| Formula | Space group | Functional | Volume [Å^3/atom] | measured |
|---|---|---|---|---|
| BaZrF6 (barium hexafluorozirconate) | Fm-3m, no. 225 | DFT-r2SCAN | 24.6 | BaZrF6 (Cmme): volume 15.02 Å³/atom (293 K, diffraction) |
| AgLuRbTe4 | P4/nmm, no. 129 | r2SCAN+rVV10 | 30.4 | - |